Q: What does DFT-PBEsol give for Ge3As4 in I-43d (remark: doubtful)?
A: The mass per unit volume is 5.556 g/cc.

Q: What does optB88-vdW give for CuI in No. 129 (+1% uniaxial strain along [110])?
A: The calculated Eg^dir is 1.446 eV.
In the lab, unstrained CuI (F-43m) shows a band gap of 3.0 eV.

Task: estimate the DFT-r2SCAN result for Cd3HgTe6Zn2 in No. 8.
Answer: formation energy -0.48 eV per atom

Task: estimate the PBE+U result for Gd3NiGe2 in Pnma.
Answer: formation energy -0.76 eV per atom

Q: What does DFT (LDA) give for AgIn in No. 156 (remark: doubtful)?
A: The density of states N(E) averaged over approximately EF ± 0.2 eV is 0.329 states/eV per atom.

Q: What does GW (G0W0@PBEsol) give for InN3Sc2 in No. 164?
A: The calculated energy gap is 2.08 eV.

Task: estimate the DFT-PBE result for Tl-2201 (Ba2CuO6Tl2) in No. 139.
Answer: formation energy -1.39 eV per atom

Q: What does DFT-PBEsol give for Hf2Mg3O9Zr in No. 123?
A: The mass per unit volume is 5.516 g/cc, the mean distance to the closest neighbouring atom is 2.192 Å, the unit cell dimension a is 4.056 Å, the lattice constant c is 12.17 Å and the mean bond length between the Mg site and its 12 nearest neighbours is 2.868 Å.

Q: What does MACE-MPA-0 (machine-learned potential) give for GaO4PdY in No. 107?
A: The volume per atom is 12.8 Å3/atom.

Q: What does DFT-PBE give for a sheet of GeCrTe3 (+2.4% biaxial strain in its plane)?
A: The direction-averaged hole mass mh (harmonic mean) is 0.303 m₀, the maximum local spin moment is 3.091 μ_B, the energy relative to the unstrained structure is 9.743 meV/atom and the average in-plane stress (tensile positive) is 1.546 N/m.

Task: estimate the DFT-PBEsol result for MoNiP2 in No. 194 (+1.2% uniaxial strain along [0001]).
Answer: density of states N(E) averaged over approximately EF ± 0.2 eV 0.312 states/eV per atom, energy relative to the unstrained structure 1.705 meV/atom and uniaxial stress σ (positive in tension) 2.964 GPa

Task: estimate the PBEsol0 result for Na4CuO3 in Cc.
Answer: net magnetization 0.12 μ_B/atom

Q: What does DFT-PBEsol give for Co3GeNiSi3 in No. 146 (+1% biaxial strain in the (0001) plane)?
A: The εzz (z normal to the (0001) plane) is -0.766 %.

Task: estimate the DFT-PBE result for MgHg3Ti2Se8 in C2.
Answer: conduction-band effective mass 0.48 m₀

Task: estimate the DFT-PBEsol result for alpha-cristobalite SiO2 in P41212 (remark: without LO-TO splitting).
Answer: highest Γ-point phonon frequency 1184 cm^-1
When it is measured, the highest zone-centre phonon is 1196 cm⁻¹ (powder, infrared spectroscopy).

Q: What does DFT (LDA) give for Cl6CsLiPb2 in No. 123 (at 3 GPa)?
A: The volume per atom is 30.1 Å3/atom.